Simulation summary

DFT-r2SCAN run on Ba2LaCu2TaO9 [P4/mmm], (102) surface finished: work function = 5.29 eV
DFT-r2SCAN run on intermetallic PtCuBe₂ (331) [Fm3̄m] finished: surface energy = 1.77 J/m²
HSE06, with the vacuum from r2SCAN run on LaO(NO3) [P-62m], (10-10) surface finished: ionisation energy by HSE06 at the most stable face = 7.60 eV
DFT-r2SCAN run on Rb2CdO2 [Pbcn] finished: volume = 21.2 Å³ per atom
DFT-r2SCAN run on LaRhSe3 [Pnma] finished: density = 7.13 g/cm³, energy above competing phases = 4 meV/atom, cohesive energy = 4.82 eV/atom
DFT-r2SCAN run on SiO2 [I41/amd] finished: formation energy = -3.00 eV per atom; vs expt.: SiO2 (alpha quartz, P3121): formation enthalpy = -910.94 kJ/mol
DFT-r2SCAN run on uranium aluminum boride (UAl₂₆B₅₄) [P6/mmm], NM calculation finished: density = 3.60 g/cm³, cohesive energy = 5.38 eV/atom, states at Fermi level = 0.199 per eV per atom
DFT-r2SCAN run on YNb3O9 [P21] finished: volume = 12.4 Å³ per atom
DFT-r2SCAN run on indium zirconium nitride (InZr₂N₂) [P4/nmm] finished: density = 7.03 g/cm³, energy above competing phases = 78 meV/atom, cohesive energy = 6.16 eV/atom, states at Fermi level = 0.34 per eV per atom
DFT-r2SCAN run on K₃BP₂ [P4/mbm] finished: volume = 30.3 Å³ per atom; vs expt.: K3BP2 (C2/c): volume = 29.20 Å³/atom (diffraction)
DFT-r2SCAN run on intermetallic RuPt₄ [P4/nmm] finished: magnetic moment = 0.00 μB per atom
DFT-HSE06 run on silver niobium oxide (AgNb₂O₆) [P2₁/c] finished: calculated least direct gap = 2.13 eV